L12 LaSn3 (Pm-3m): calculated and measured properties

Debye temperature: calculated: DFT-r2SCAN 218.6 K; PBE+D3 212.8 K; DFT-PBEsol 228.8 K; PET-OMat-S (machine-learned potential) 221.7 K; PET-MAD-S 1.6 (machine-learned potential) 182.8 K; DFT-PBE 210.3 K; MACE-MPA-0 (machine-learned potential) 192.3 K; DFT (LDA) 234.7 K; rev-vdW-DF2 196.2 K; PET-OMAD-S (machine-learned potential) 164.4 K | measured: 205 K (calorimetric, experimental value quoted from Bucher et al.)
Young's modulus: calculated: PET-OMat-S (machine-learned potential) 76.54 GPa; PET-MAD-S 1.6 (machine-learned potential) 54.06 GPa; PET-OMAD-S (machine-learned potential) 45.28 GPa; rev-vdW-DF2 60.73 GPa; DFT-PBE 69.85 GPa; r2SCAN+rVV10 78 GPa; DFT-PBEsol 83.99 GPa; MACE-MPA-0 (machine-learned potential) 59.32 GPa; PBE+D3 71.92 GPa; DFT (LDA) 89.12 GPa; DFT-r2SCAN 73 GPa | measured: 64 GPa (nanoindentation)
Volume: calculated: DFT-r2SCAN 27.63 Å³/atom; r2SCAN+rVV10 27.2 Å³/atom; PET-OMat-S (machine-learned potential) 27.95 Å³/atom; RPBE 28.63 Å³/atom; AM05 26.93 Å³/atom; PET-MAD-S 1.6 (machine-learned potential) 27.17 Å³/atom; PBE+SOC 27.9 Å³/atom; PET-OMAD-S (machine-learned potential) 26.6 Å³/atom; DFT-HSE06 27.46 Å³/atom; DFT-PBEsol 26.48 Å³/atom; WC 26.59 Å³/atom; DFT (LDA) 25.8 Å³/atom; HISS 27.36 Å³/atom; DFT-PBE 27.9 Å³/atom | measured: 27.17 Å³/atom (diffraction)